{"compound": "CaFeOS", "space_group": "Cmc21", "system": "-0.5% biaxial strain in the (001) plane", "experiment": "unstrained CaFeOS (P63mc): volume = 17.29 Å³/atom (293 K, diffraction)", "method": "CHGNet 0.3.0 (machine-learned potential)", "remark": "doubtful: it relaxed to a cell whose proportions differ from the given one's by over 8%", "volume [Å³ per atom]": 18}
{"compound": "GeSi2", "space_group": "P-3m1, no. 164", "method": "DFT-PBE", "volume [Å³ per atom]": 22}
{"compound": "cubic BaTiO3", "space_group": "Pm-3m", "experiment": "volume = 12.89 Å³/atom (diffraction)", "method": "DFT-PBEsol", "volume [Å³ per atom]": 13}
{"compound": "LaPtBi", "space_group": "P-6m2", "system": "at 2 GPa", "method": "DFT-r2SCAN", "volume [Å³ per atom]": 26}
{"compound": "SnSi7", "space_group": "P-43m, no. 215", "system": "+1.5% strain applied along the [110] axis", "method": "DFT-r2SCAN", "volume [Å³ per atom]": 22}
{"compound": "CuAu-type copper indium diselenide", "system": "+1% equibiaxial strain in (001)", "experiment": "unstrained CuInSe2 (I-42d): volume = 24.24 Å³/atom (diffraction)", "method": "PET-OMat-S (machine-learned potential)", "volume [Å³ per atom]": 26}
{"compound": "SnWS2Se2", "space_group": "Cm, no. 8", "method": "PBE+D3(BJ)", "volume [Å³ per atom]": 22}
{"compound": "SnSe2O6", "space_group": "P21/c", "method": "DFT-PBE", "volume [Å³ per atom]": 18}
{"compound": "VHfO4", "space_group": "Pc, no. 7", "method": "MACE-MPA-0 (machine-learned potential)", "volume [Å³ per atom]": 11}
{"compound": "Cd4SSeTe2", "space_group": "Pm, no. 6", "system": "under 1.5 GPa", "method": "MACE-MPA-0 (machine-learned potential)", "volume [Å³ per atom]": 31}
{"compound": "Al4P2AsSb", "space_group": "R3m, no. 160", "method": "PBE+D4", "volume [Å³ per atom]": 23}
{"compound": "GeSn7", "space_group": "P-43m", "system": "-0.8% uniaxial strain along [110]", "method": "DFT-r2SCAN", "volume [Å³ per atom]": 34}
{"compound": "AlB3As4", "space_group": "P-6m2", "method": "PBE+D3", "volume [Å³ per atom]": 21}
{"compound": "SnCuNi2", "space_group": "Ama2, no. 40", "system": "+1.2% equibiaxial strain in (001)", "experiment": "unstrained SnCuNi2 (Fm-3m): volume = 13.05 Å³/atom (diffraction)", "method": "PET-MAD-S 1.6 (machine-learned potential)", "volume [Å³ per atom]": 13}
{"compound": "KCsBrI", "space_group": "P4mm, no. 99", "system": "+1% equibiaxial strain in (100)", "method": "DFT-PBEsol", "volume [Å³ per atom]": 47}
{"compound": "Se", "space_group": "P3121", "experiment": "volume = 27.10 Å³/atom (diffraction)", "method": "PBE+D3(BJ)", "volume [Å³ per atom]": 24}